First-principles data

CaZnOS (space group P63mc); HSE06 hybrid DFT; calculated electronic band gap: 3.96 eV; vs measured: band gap = 3.7 eV (experimental value quoted from Sambrook et al. 2007)
ScAlTe₃ (space group #44), 1/1 SL; HSE06 hybrid DFT; avg. distance from Sc to its 4 NNs: 2.802 Å
Al₂PBi (space group #166); GGA-PBEsol; volume per atom: 20.5 Å3/atom
K₄ZnCdPbSn (space group #8); PET-MAD-S 1.6 (machine-learned potential); ΔEf: -0.26 eV/atom
Ta2Ti2WRu3 (space group P4/mmm), 4 + 4 superlattice; HSE06 hybrid DFT; ΔEf: -0.58 eV/atom
PbMgSeTe (space group #186); AM05; average electron effective mass: 0.33 m_e
B2 MoW (space group Pm-3m), 1 + 1 superlattice; optB88-vdW; elastic Debye temperature θD: 398.4 K
ordered Ba₀.₅Sr₀.₅SnN₂ (space group #82), 1/1 SL; r2SCAN meta-GGA; harmonic mean of the directional hole effective masses: 1.106 m_e